Formula; Space group; Case; Method; Remark; Result; experimental value
Al2CoRu; P4/mmm; (110) facet, 8.2 Å film; WC; doubtful: it includes the strain energy of another functional's geometry; surface energy 2.44 J/m2; -
HfIr3; -; (111) surface slab, about 9 Å thick, with Ta for the outermost Hf; r²SCAN; -; density of states within about 0.2 eV of the Fermi level 0.964 states/eV per atom; -
molybdenum digermanide (MoGe2); Pnma; (100) facet, 9.5 Å film; r²SCAN; -; work function 4.86 eV; -
tetra-auricupride (AuCu); -; -; GGA-PBEsol; -; "density of states within about 0.2 eV of the Fermi level 0.308 states/eV per atom; mean Fermi velocity 10.85 10⁵ m/s"; -
AsIn3PSb; Imm2; (100) facet, 6.5 Å film; r²SCAN; -; surface energy 0.58 J/m2; -
BiSbSeTe2; P-1; neutral Sb vacancy, 30-atom cell, from the pure elements; MACE-MPA-0+D3(BJ) (machine-learned potential); -; defect formation energy 1.36 eV; -
molybdenum monocarbide (MoC); P63/mmc; (10-10) facet, 10.0 Å film; GGA-PBEsol; -; density of states within about 0.2 eV of the Fermi level 0.406 states/eV per atom; -
Nb2MoN3; Cmcm; neutral C interstitial, 36-atom cell, from the pure elements; r²SCAN+SOC; doubtful: it includes the strain energy of another functional's geometry; defect formation energy 4.46 eV; -
CuHfZr; C2/m; -; r²SCAN; doubtful: it includes the strain energy of another functional's geometry; energy of formation -0.07 eV/atom; -
SnSi2; I4/mmm; (110) surface, 9.4 Å film; vdW-DF-cx; -; work function 4.29 eV; -
Ge2SeSnTe2; P1; -; GGA-PBEsol; -; volume 26.7 Å³/atom; -
Au2GeNa2Pb; Cm; -; PET-OMat-S (machine-learned potential); without LO-TO splitting; top optical phonon 180 cm-1; -
AuAg3; R-3m; -; GGA-PBEsol; -; "lattice constant a 2.875 Å; lattice constant c 28.00 Å; density 12.94 g/cm³; mean distance to the nearest neighbour 2.858 Å; shortest distance between two atoms 2.852 Å"; -
Sb2SeTe2; R3m; -; HSE; -; computed band gap 0.60 eV; Sb2SeTe2 (alloy, R-3m): band gap = 0.42 eV (98 K, FTIR)
SnTe4W; Imma; -; optB88-vdW; -; computed band gap 0.00 eV; -
Li3Sr; Fm-3m; -; LDA (VWN); -; computed band gap 0.00 eV; -
copper disulfide (CuS2); Pa-3; -; GGA-PBE; -; density of states within about 0.4 eV of the Fermi level 0.487 states/eV per atom; -
CoAg; R-3m; -; WC; -; "density of states within about 0.2 eV of the Fermi level 1.079 states/eV per atom; mean Fermi velocity 3.335 10⁵ m/s; spin polarisation near the Fermi level -72.51 %; largest spin moment on one atom 1.770 μB"; -
TaSiC2; P3m1; P substituting for C (next to 3 Si and 1 Ta), 1 in 18; MACE-MPA-0 (machine-learned potential); -; substitution energy -0.56 eV; -
Nb3S4; P63/m; neutral Nb vacancy, 28-atom cell, S-rich; GGA-PBEsol; -; defect formation energy -0.42 eV; -
HfO6Pb2Ti; Pmm2; substitutional Cl on the O site (next to 1 Hf and 1 Ti), 16.7% Cl; HSE; -; "computed widest gap near the Fermi level 1.419 eV; computed gap between filled and empty levels 0.188 eV"; -
ScNbO4; P21; neutral O vacancy (next to 1 Nb), 24-atom cell; GGA-PBE; doubtful; largest spin moment on one atom 0.593 μB; -
N3TaW2; P31c; neutral W vacancy (site 1 of 2), 36-atom cell; GGA-PBE; -; "mean outward shift of the defect site's first shell of neighbours 0.085 Å; largest shift of a host atom 0.116 Å"; -
Cl4Li10NP; Pm; -; GGA-PBE; -; volume 16.2 Å³/atom; -
C54 titanium digermanide; Fddd; (001) facet, 11.0 Å film; GGA-PBEsol; -; work function 4.18 eV; -
chalcopyrite AgInS2; I-42d; -; HSE06@PBE; -; computed smallest direct gap 1.322 eV; band gap = 1.9 eV (chalcopyrite, 298 K, low-temperature form)
GePdPtSi; Pmc21; neutral Pd vacancy, 32-atom cell; GGA-PBE; -; "mean outward shift of the defect site's first shell of neighbours -0.084 Å; largest shift of a host atom 0.283 Å"; -
Al2C4Ta3Zr3; P-3m1; neutral Zr vacancy (6-fold site), 36-atom cell, from the pure elements; PET-OMAD-S (machine-learned potential); -; defect formation energy 6.23 eV; -
Sn2PbSi; P21/m; Ga substituting for Pb, 1 in 8; r²SCAN; -; density of states within about 0.4 eV of the Fermi level 0.172 states/eV per atom; -
chromium(III) fluoride (CrF3); R-3c; neutral F self-interstitial, 32-atom cell; BLYP; -; "net spin moment of the cell 23 μB; largest spin moment on one atom 2.740 μB"; -
Cd4ClIP6; C2; -; GLLB-SC; -; computed band gap 2.02 eV; -
Cd2OS; P-4m2; -; PBE+D3(BJ); -; volume 20.5 Å³/atom; -